Ge2SeTe [P3m1], +0.75% uniaxial strain along [11-20] | GGA-PBEsol (remark: doubtful: the gap is so narrow that the bands may be inverted) | hole effective mass m_h* harmonically averaged over directions: 0.099 m_0
ordered W₀.₅Mo₀.₅PBr [P-6m2, No. 187] | rev-vdW-DF2 | E_f: -0.05 eV/atom
eta-Cu₂In [P6₃/mmc, No. 194] | vdW-DF | DOS near E_F (about ±0.2 eV): 0.198 states/eV per atom
TiN [Fm-3m], at 9 GPa | PET-OMAD-S (machine-learned potential) | speed of sound (longitudinal, polycrystalline): 9.555 km s⁻¹ | transverse sound velocity v_t of the polycrystalline aggregate: 5.466 km s⁻¹ | θ_D from elastic constants: 869.3 K; vs experiment: TiN (Fm-3m) at ambient pressure: longitudinal speed of sound = 9.4 km/s (Brillouin scattering), transverse speed of sound = 5.72 km/s (Brillouin scattering); TiN (rock-salt (B1), Fm-3m) at ambient pressure: Debye temperature = 636 K
ordered Sn₀.₅Ge₀.₅S [Cm, No. 8] | r²SCAN (remark: doubtful: it relaxed to a cell whose proportions differ from the given one's by over 8%) | lowest optical-branch frequency at the BZ center (negative for an imaginary mode): 81.16 1/cm
LaLuO₃ [R-3c, No. 167] | SevenNet-0+D3(BJ) (machine-learned potential) | lowest optical-branch frequency at the BZ center (negative for an imaginary mode): -114.1 1/cm
PtAl2 [Fm-3m], on the lattice of PtIn2 | GGA-PBEsol (remark: without LO-TO splitting) | highest-frequency Γ mode without LO–TO splitting: 174 1/cm
ordered Ta₀.₂₅Nb₀.₇₅P [C2, No. 5], -2% uniaxial strain along [100] | GGA-PBEsol | mean atomic volume: 15.4 Å3/atom
Al3Sn [C2/m] | PET-OMAD-S (machine-learned potential) | lowest optical-branch frequency at the BZ center (negative for an imaginary mode): 34.20 1/cm
YScCo₂Ga₁₀ [Pmmm, No. 47] | DFT-LDA | E_f: -0.53 eV/atom
CoPtAl₅ [Cm, No. 8] | GGA-PBE | mean atomic volume: 14.5 Å3/atom
CsAgF₃ [I4/mcm, No. 140], -1.2% biaxial strain in the (100) plane | GGA-PBE | mean atomic volume: 18.7 Å3/atom; vs experiment: unstrained CsAgF3 (I4/mcm): volume = 17.94 Å³/atom (diffraction)